Task: estimate the PBEsol result for InO7ScSi2 (C2, monoclinic).
Answer: Voigt–Reuss–Hill shear modulus 66.89 GPa and E_VRH 176.6 GPa

Q: What does PET-MAD-S 1.6 (machine-learned potential) give for B2LaRu3 (P6/mmm, hexagonal)?
A: The Voigt–Reuss–Hill shear modulus is 85.40 GPa, the E_VRH is 222.1 GPa, the stiffness matrix element C11 is 311.3 GPa, the stiffness matrix element C12 is 175.9 GPa, the stiffness matrix element C13 is 85.11 GPa and the stiffness matrix element C33 is 354.1 GPa.

Task: estimate the PET-OMAD-S (machine-learned potential) result for β-mercury(II) sulfide.
Answer: Voigt–Reuss–Hill shear modulus 13.85 GPa, E_VRH 38.51 GPa, stiffness matrix element C11 67.40 GPa, stiffness matrix element C12 53.93 GPa, stiffness matrix element C44 22.35 GPa and νH 0.390
Experimentally, it has a C11 of 81.3 GPa (β, 300 K), a C12 of 62.2 GPa (cubic) and a C44 of 26.4 GPa (cubic).

Task: estimate the PET-MAD-S 1.6 (machine-learned potential) result for NbP (niobium monophosphide) (I4_1md, tetragonal).
Answer: Voigt–Reuss–Hill shear modulus 98.55 GPa, E_VRH 247.5 GPa, stiffness matrix element C11 292.1 GPa, stiffness matrix element C12 124.1 GPa, stiffness matrix element C13 113.9 GPa and stiffness matrix element C33 240.5 GPa
As measured, it has a C11 of 350 GPa (tetragonal non-centrosymmetric, single crystal, 77 K, ultrasound pulse-echo) and a C33 of 270 GPa (tetragonal non-centrosymmetric, single crystal, 77 K, ultrasound pulse-echo).